Simulation summary

formula & symmetry & case & theory & remark & result & experimental value \\
\hline
Fe$_5$Ni & #12 & (010) face, 7.3 Å thick layer & DFT-PBEsol & not the ground state & mean nearest-neighbour distance 2.414 angstrom; slab thickness between the outermost nuclei 6.350 angstrom; shortest interatomic distance 2.399 angstrom & - \\
Zn$_2$In$_2$S$_5$ & - & neutral Zn vacancy (site 1 of 2) in a sheet, simulation box of 36 atoms & DFT-r2SCAN & doubtful: the cell, or its vacuum, may be too small for this result & distance between the outermost atomic planes 13.00 angstrom; average outward displacement of the defect's nearest neighbors 0.337 angstrom; greatest distance moved by any host atom 1.057 angstrom & - \\
hcp Au & - & (11-20) face, 5.7 Å thick layer & HSE03 & - & calculated energy band gap 0.00 eV & bulk Au (Fm-3m): band gap 0 eV (a metal, no gap) \\
Mg$_2$HfTi$_3$O$_{10}$ & #8 & neutral O vacancy (site 4 of 10), 48 atoms per supercell, pure elements as reference & DFT-HSE06 & - & E$_f$ 6.01 eV & - \\
Pt$_2$PdNi$_6$ & #136 & Zn on the Pd site, 1-in-4 replacement & DFT-PBEsol & - & ΔE$_{sub}$ -0.75 eV & - \\
Hf2PtGa2 & C2/m & (001) surface, 8.6 Å film & DFT-r2SCAN & - & E$_{vac}$ − E$_F$ 4.03 eV & - \\
Sc$_3$BC$_3$ & #123 & (110) face, 9.3 Å thick layer & DFT-PBEsol & - & E$_{vac}$ − E$_F$ 3.85 eV & - \\
La$_2$PtSe & #166 & - & DFT-PBEsol & without LO-TO splitting & highest-frequency Γ mode without LO–TO splitting 152 cm^-1 & - \\
Sc2CoAs & Amm2 & - & DFT-r2SCAN & - & bulk modulus B$_0$ 111 GPa & - \\
SrAuAs & #194 & (11-20) face, 4.5 Å thick layer & DFT-HSE06 & - & IP 4.03 eV & - \\
Zr$_3$CoGe$_2$ & #62 & (001) face, 5.2 Å thick layer & HSE12 & - & calculated energy band gap 0.00 eV & - \\
MgScZnIn & #216 & (110) face, 16.8 Å thick layer & DFT-r2SCAN & - & E$_{vac}$ − E$_F$ 4.18 eV & - \\
Ti$_2$C & #164 & - & r2SCAN+rVV10 & - & density of states N(E) averaged over approximately E$_F$ ± 0.2 eV 0.702 states/eV per atom; average band velocity magnitude at E$_F$ 2.716 10⁵ m/s & - \\
Ti$_2$BiSb & #4 & - & DFT-r2SCAN & - & V/N 20.6 Å3/atom & - \\
SrTiO$_3$ & #38 & - & DFT (LDA) & - & calculated energy band gap 1.86 eV & SrTiO3 (Pm-3m): band gap 3.1 eV (powder, diffuse reflectance) \\
Ti$_2$VO$_6$ & #58 & (100) face, 4.7 Å thick layer & DFT-r2SCAN & - & EA 5.37 eV & - \\
Rh$_5$Al & #65 & - & PET-OMat-S (machine-learned potential) & - & V/N 14.0 Å3/atom & - \\
Cr$_2$CoGaO$_6$ & #146 & Ni on the Co site, 25% Ni doping & DFT-PBEsol & - & a-axis lattice constant 4.920 angstrom; unit-cell parameter c 13.34 angstrom; mean dopant-site bond length (CN = 6) 2.008 angstrom; atomic volume change ΔΩ/Ω$_0$ 0.491 % & - \\
PbCdBr$_2$I$_2$ & #12 & neutral Pb vacancy, simulation box of 36 atoms & HSE06+D3(BJ) & - & calculated largest spacing between adjacent energy levels near the Fermi level 3.075 eV; calculated electronic gap between occupied and empty levels 0.092 eV; total spin magnetic moment of the cell 2 μ_B; largest on-site spin moment 0.152 μ_B & - \\
FeNi$_6$Ge & #123 & neutral Ni vacancy (next to 4 Fe and 8 Ni), simulation box of 32 atoms & rev-vdW-DF2 & - & density of states N(E) averaged over approximately E$_F$ ± 0.4 eV 0.884 states/eV per atom; spin polarisation of the electronic states near the Fermi level -29.54 %; total spin magnetic moment of the cell 20.2 μ_B; largest on-site spin moment 2.887 μ_B & - \\
ScNbRuRh & #216 & neutral Nb-on-Rh antisite, simulation box of 32 atoms & DFT-r2SCAN & - & density of states N(E) averaged over approximately E$_F$ ± 0.4 eV 0.659 states/eV per atom & - \\
Cd$_2$SeTe & #6 & neutral Cu at an interstitial site, simulation box of 24 atoms & DFT-HSE06 & - & calculated largest spacing between adjacent energy levels near the Fermi level 0.825 eV; calculated electronic gap between occupied and empty levels 0.000 eV & - \\
V$_2$MoMn & #123 & Cu on the Mn site, 1-in-8 replacement & DFT-r2SCAN & - & density of states N(E) averaged over approximately E$_F$ ± 0.4 eV 0.658 states/eV per atom & - \\
Mo$_{12}$CoIr$_3$ & #202 & - & PET-OMat-S (machine-learned potential) & - & V/N 15.2 Å3/atom & - \\
Mg$_3$HgSe$_4$ & #31 & Au on the Hg site, 1-in-4 replacement & vdW-DF-cx & doubtful: it includes the strain energy of another functional's geometry & ΔE$_{sub}$ 2.11 eV & - \\
Pd$_8$In & #139 & (110) face, 5.9 Å thick layer & BEEF-vdW & doubtful: it includes the strain energy of another functional's geometry & specific surface energy 1.42 J m-2 & - \\
CaTaNO2 & Pmc21 & - & LAK & doubtful: it includes the strain energy of another functional's geometry & ΔE$_f$ -2.70 eV atom⁻¹ & - \\
Al2Te2Se & I41md & - & DD-RSH-CAM & - & calculated energy band gap 2.73 eV & - \\
TaMo$_3$S$_7$Te & #156 & neutral Mo self-interstitial, 36 atoms per supercell, pure elements as reference & r2SCAN+rVV10 & - & E$_f$ 2.54 eV & - \\
Ta5Sn & - & (010) film, about 14 Å thick ({110} on the underlying cubic axes), with V for the outermost Ta & PBEsol+DMFT & - & largest persistent d-electron local moment in the paramagnet 2.265 μ_B; largest instantaneous d-shell moment m$_{inst}$ 2.852 μ_B & - \\
RuRh$_4$ & #166 & (10-11) face, 4.6 Å thick layer & DFT-r2SCAN & - & density of states N(E) averaged over approximately E$_F$ ± 0.2 eV 1.766 states/eV per atom & - \\
A15 Nb$_3$Ge & - & - & SCAN & - & density of states N(E) averaged over approximately E$_F$ ± 0.4 eV 1.056 states/eV per atom & - \\